Within r2SCAN+D3(BJ), TiSe2Cl2 [P-1] is found to have a computed smallest direct gap of 1.022 eV.
Within GW (G₀W₀@HSE06), CsIF₆ [#148] (-1% biaxial strain in the (10-10) plane) is found to have a computed smallest direct gap of 7.372 eV.
Within rMGGAC, TaLi₃S₄ [#215] is found to have a computed smallest direct gap of 4.183 eV.
Sr2OIBr [Ima2] (+0.75% biaxial strain in the (100) plane) was studied in r2SCANh, where its computed smallest direct gap equals 4.712 eV, its energy relative to the unstrained cell equals 0.425 meV/atom and its mean in-plane stress, positive in tension equals 0.293 GPa.
Within HSE, WCaO₄ [#88] (+1.5% shear strain between [001] and [110]) is found to have a computed smallest direct gap of 5.708 eV.
AuRb₄I₃ [#65] (at 2 GPa) was studied in HSE, where its computed smallest direct gap equals 3.932 eV.
In experiments on GeO2 (rutile, P42/mnm) at ambient pressure, the band gap is 4.6 eV (single crystal, spectroscopic ellipsometry). GeO₂ [#72] (at 6 GPa) was studied in LDA (remark: doubtful: it relaxed to a cell whose proportions differ from the given one's by over 8%), where its computed smallest direct gap equals 2.124 eV.
Within WC, MgRbH₂F [#123] (+0.75% uniaxial strain along [110]) is found to have a computed smallest direct gap of 3.630 eV.
Within LDA, PdKCsCl₄ [#47] is found to have a computed smallest direct gap of 1.489 eV.
AuAgY₂Ca₂Se₂Te₄ [#38] was studied in r²SCAN, where its computed smallest direct gap equals 1.219 eV.
Within HSE, Hg₄BeSe₅ [#82] (-2% biaxial strain in the (001) plane) is found to have a computed smallest direct gap of 0.568 eV, an energy relative to the unstrained cell of 3.939 meV/atom and a mean in-plane stress, positive in tension of -1.219 GPa.
Within DD-RSH-CAM, Zn₂Cd₂MgSe₅ [#44] is found to have a computed smallest direct gap of 2.595 eV.
Within HSE, ordered GaAs₀.₈Sb₀.₂ [#8] is found to have a computed smallest direct gap of 0.925 eV and a hole mass (harmonic mean over directions) of 0.122 m_e.
AlAsGeSe [#156] (on the lattice of AlAsSiSe) was studied in DD-RSH-CAM, where its computed smallest direct gap equals 2.417 eV.
AlCoRuHf [#216] was studied in HSE, where its computed smallest direct gap equals 0.569 eV, its shear modulus (Hill average) equals 133.6 GPa, its Young's modulus (Hill average) equals 329.6 GPa, its elastic constant C11 equals 386.1 GPa, its elastic constant C12 equals 116.1 GPa and its elastic constant C44 equals 132.7 GPa.
Within DD-r2SCANH, SnLiRbCl₆ [#149] (-1.6% biaxial strain in the (0001) plane) is found to have a computed smallest direct gap of 6.743 eV.
Hg₂CdMg₂Te₅ [#160] was studied in HISS, where its computed smallest direct gap equals 1.228 eV and its hole mass (harmonic mean over directions) equals 0.223 m_e.
Within AM05, AlPS₄ [#82] is found to have a computed smallest direct gap of 2.616 eV.
Measurements on ZnO (P63mc) find a band gap of 3.37 eV (300 K). Within TASK, wurtzite ZnO [P63mc] is found to have a computed smallest direct gap of 2.120 eV.
B3P2Sb [P3m1] (+1% biaxial strain in the (0001) plane, other dimensions held) was studied in HSE, where its computed smallest direct gap equals 2.248 eV, its energy relative to the unstrained cell equals 3.078 meV/atom and its mean in-plane stress, positive in tension equals 3.664 GPa.
Within BLYP, Rb2MgSiTe4 [I-42m] is found to have a computed smallest direct gap of 1.463 eV.
Within DD-r2SCANH, YKS₂ [#166] (-1% biaxial strain in the (11-20) plane) is found to have a computed smallest direct gap of 4.866 eV.
Within PBE0, Rb₂CsAs [#225] is found to have a computed smallest direct gap of 1.966 eV.
Within HSE, Cd₂Mg₂STe₃ [#8] (-2.4% biaxial strain in the (001) plane) is found to have a computed smallest direct gap of 2.008 eV.